Compound  Space group  System  Theory  Shear modulus μ [GPa]  Modulus of elasticity [GPa]  measured
AlRuO4  P2/c, monoclinic  -  r2SCAN+U  131  332  -
Ti11CrGa6  P-62m  -  r2SCAN  74  183  -
Na3In2  I213  -  r2SCAN  3  8  -
Mo3O5(OH)  P21/c  -  r2SCAN  111  278  -
K24Al2Si2Sb6P6Te  P-3, trigonal  -  r2SCAN  8  20  -
Nb4Tc2O15  P-1, triclinic  -  r2SCAN  68  172  -
LiF  P63/mmc  -  r2SCAN  53  129  LiF (Fm-3m): shear modulus = 49.1 GPa (298 K, ultrasonic pulse superposition), Young's modulus = 91 GPa
Ni2O2·H2O  P-1, triclinic  -  r2SCAN+U+rVV10  46  117  -
MgTiWO6  P3  -  r2SCAN  109  266  -
Ba4Sb2S  I-42d, tetragonal  -  r2SCAN+rVV10  16  41  -
TlCuO2  R-3m, rhombohedral  -  r2SCAN  21  60  -
Fe4AlGeO8  P213, cubic  -  r2SCAN  80  211  -
C11b FeAl2  -  without spin polarization  r2SCAN  132  312  -
NbCrMnGaC2  P-6m2, hexagonal  -  PBEsol  110  278  -
Mn5Rh4Pt  R-3m, rhombohedral  -  r2SCAN  79  207  -
FeRh3Bi12  R-3  -  LDA  35  92  -
CuMnS4  P21/c  -  r2SCAN  39  100  -
Zr2Ti2VMn5Ni2  Cm, monoclinic  -  r2SCAN  75  179  -
Tm3Y13O24  P1  -  r2SCAN  68  177  -
guyanaite (CrO(OH))  Pmn21, orthorhombic  -  r2SCAN+U  115  286  -
Ni4Nb2O9  Pbcn, orthorhombic  -  r2SCAN+U  77  201  -
Sr2CdAs2  Cmc21, orthorhombic  -  r2SCAN+rVV10  28  69  -
LaMn2Al2B  P4/mmm, tetragonal  -  r2SCAN  69  165  -
CoPO4  Pnma, orthorhombic  -  r2SCAN+U  56  130  -